compound & space group & system & functional & remark & calculated electronic band gap [eV] & lab value \\
\hline
Sr$_{2}$MnTeO$_{6}$ & I4/m & - & PBE0-1/3 & not the ground state & 3.75 & - \\
WRu$_{3}$Al$_{2}$ & P4/mmm & (100) plane strained biaxially by +1% & hybrid DFT (HSE06) & - & 0.00 & - \\
MgHg2Zn3Se6 & P3m1 & - & r2SCAN+D3(BJ)-ATM & - & 0.68 & - \\
CdBi2HfO6 & R3 & on the lattice of MgBi2HfO6 & DFT-PBEsol & - & 2.93 & - \\
Zr2VN3 & Immm & - & revTPSS & - & 0.00 & - \\
AlB2-type scandium diboride & - & (0001) plane strained biaxially by -0.8% & TM & - & 0.00 & unstrained ScB2 (P6/mmm): band gap = 0 eV (a metal, no gap) \\
OsHBr$_{6}$ & C2/m & - & HSE06+D3(BJ) & - & 1.25 & - \\
C54 RuAl$_{2}$ & - & (001) plane strained biaxially by -1% & N12-SX & - & 0.69 & unstrained RuAl2 (Fddd): band gap = 0.3 eV (polycrystal, 95% dense, Arrhenius fit of resistivity above 500 K) \\
LaYO$_{3}$ (lanthanum yttriate) & P3m1 & - & BLYP & - & 4.13 & - \\
B20 PtAl & P2$_{1}$3 & - & hybrid DFT (HSE06) & - & 0.00 & band gap = 0 eV (a metal, no gap) \\
KAs4O6I & P6/mmm & - & DFT-PBEsol & - & 2.42 & - \\
Cu$_{2}$GaBSe$_{4}$ & I$\bar{4}$ & - & hybrid DFT (HSE06) & - & 2.12 & - \\